Simulation summary

[r²SCAN+rVV10] trigonal ordered PbCd0.5Zn0.5OS in P3m1 (remark: doubtful): harmonic mean of the directional hole effective masses = 1.188 m₀
[BEEF-vdW] Ga4Sb3PS4 in Cm (remark: doubtful): harmonic mean of the directional hole effective masses = 0.551 m₀
[r2SCAN meta-GGA] monoclinic ZnGa2SnN4 in Pm: harmonic mean of the directional hole effective masses = 0.339 m₀
[BLYP+D3(BJ)] monoclinic C8H8N2O2 in C2/c, at 1.5 GPa: harmonic mean of the directional hole effective masses = 3.071 m₀
[r²SCAN+D3(BJ)] monoclinic C4H3N3 in Pc, +1.5% uniaxial strain along [001] (remark: doubtful): harmonic mean of the directional hole effective masses = 5.421 m₀
[DFT (PBEsol)] monoclinic ordered Zr0.5Ti0.5O2 in P2/c, -2% biaxial strain in the (010) plane: harmonic mean of the directional hole effective masses = 1.619 m₀, elastic strain energy = 11.40 meV atom⁻¹, mean in-plane normal stress in the tension-positive convention = -8.903 GPa
[r2SCAN meta-GGA] rhombohedral In5GaAlP7 in R3m, +2.4% biaxial strain in the (0001) plane: harmonic mean of the directional hole effective masses = 0.214 m₀, elastic strain energy = 13.02 meV atom⁻¹, mean in-plane normal stress in the tension-positive convention = 3.475 GPa
[DFT (PBEsol)] layered lithium chromite in R-3m, -0.8% uniaxial strain along [0001] (remark: not the ground state; doubtful): harmonic mean of the directional hole effective masses = 3.543 m₀
[HLE16] tetragonal K2HgSiSe4 in I-42m: harmonic mean of the directional hole effective masses = 1.835 m₀
[DFT-LDA] RbLiMgSe2 in I-4m2: harmonic mean of the directional hole effective masses = 1.033 m₀
[HSE06 hybrid DFT] Ba2TlNbO6 in R-3, +1.6% uniaxial strain along [0001] (remark: doubtful): harmonic mean of the directional hole effective masses = 0.670 m₀
[r²SCAN+rVV10] C10H10At2N2Pd in C2/m: harmonic mean of the directional hole effective masses = 1.457 m₀
[TASK] rhombohedral Lu2CCl2 in R-3m, at 1 GPa (remark: doubtful): harmonic mean of the directional hole effective masses = 1.077 m₀
[DFT (PBEsol)] tetragonal Cs2InH5 in P4/mmm, +2% uniaxial strain along [110]: harmonic mean of the directional hole effective masses = 0.670 m₀, elastic strain energy = 0.283 meV atom⁻¹, longitudinal stress in uniaxial tension (+) or compression (−) = 0.318 GPa
[TASK] tetragonal Ra2SH2 in I4/mmm (remark: doubtful): harmonic mean of the directional hole effective masses = 1.892 m₀
[rev-vdW-DF2] SnSSe in Pm: harmonic mean of the directional hole effective masses = 0.678 m₀
[r2SCAN meta-GGA] rhombohedral LiCoC2O6 in R-3: harmonic mean of the directional hole effective masses = 3.371 m₀, shear modulus (VRH average) = 65.19 GPa, VRH-averaged elastic modulus E = 159.2 GPa, second-order elastic constant C11 = 287.6 GPa, second-order elastic constant C12 = 46.50 GPa
[DFT-LDA] monoclinic K3AsP2 in C2/c, +1.6% uniaxial strain along [100], other dimensions held (remark: doubtful): harmonic mean of the directional hole effective masses = 2.311 m₀
[LMBJ] tetragonal MgCdBeSnS4 in I-4: harmonic mean of the directional hole effective masses = 0.540 m₀
[r²SCAN+D3(BJ)] PS3F in Pc, +3.6% biaxial strain in the (100) plane, other dimensions held: harmonic mean of the directional hole effective masses = 1.304 m₀, elastic strain energy = 3.695 meV atom⁻¹, mean in-plane normal stress in the tension-positive convention = 0.824 GPa
[r2SCAN meta-GGA] monoclinic ordered Cu2ZnSi0.5Ge0.5S4 in C2, +2% uniaxial strain along [010]: harmonic mean of the directional hole effective masses = 0.713 m₀, elastic strain energy = 1.472 meV atom⁻¹, longitudinal stress in uniaxial tension (+) or compression (−) = 1.337 GPa
[DFT (PBEsol)] monoclinic Mg2ZnSn3O6 in Cm: harmonic mean of the directional hole effective masses = 0.786 m₀
[r2SCAN meta-GGA] Tl4HClBr2 in P2/m: harmonic mean of the directional hole effective masses = 0.571 m₀, shear modulus (VRH average) = 6.19 GPa, VRH-averaged elastic modulus E = 16.71 GPa, νH = 0.349, polycrystalline longitudinal sound velocity = 2.005 km/s
[rev-vdW-DF2] orthorhombic ordered Mo0.25W0.75Te2 in Imm2, -1% biaxial strain in the (010) plane (remark: doubtful): harmonic mean of the directional hole effective masses = 0.534 m₀
[r2SCAN meta-GGA] rhombohedral ordered Y2Hf0.5Zr1.5O7 in R-3m (remark: doubtful): harmonic mean of the directional hole effective masses = 0.910 m₀
[DFT (PBEsol)] tetragonal CsNaPo in P4/nmm: harmonic mean of the directional hole effective masses = 0.723 m₀, shear modulus (VRH average) = 7.04 GPa, VRH-averaged elastic modulus E = 18.23 GPa, second-order elastic constant C11 = 26.40 GPa, second-order elastic constant C12 = 6.20 GPa
[LDA (VWN)] AgTaO3 in Pm-3m: harmonic mean of the directional hole effective masses = 1.644 m₀
[r2SCAN meta-GGA] WSe2 in P-6m2, at 2 GPa: harmonic mean of the directional hole effective masses = 1.041 m₀ [measured: WSe2 (monolayer, P63/mmc): hole mass = 0.45 m_e (monolayer, temperature dependence of Shubnikov-de Haas oscillation amplitude)]
[r2SCAN meta-GGA] BaAl2In2O7 in P63/m, at 4.5 GPa (remark: doubtful): harmonic mean of the directional hole effective masses = 1.933 m₀
[r²SCAN+rVV10] Pb3O4 in Pbam: harmonic mean of the directional hole effective masses = 0.448 m₀
[r²SCAN+rVV10] orthorhombic ScHOSe in Cmc2_1: harmonic mean of the directional hole effective masses = 0.738 m₀
[r2SCAN meta-GGA] tetragonal Sr2CdH6 in I4/mmm (remark: doubtful): harmonic mean of the directional hole effective masses = 0.316 m₀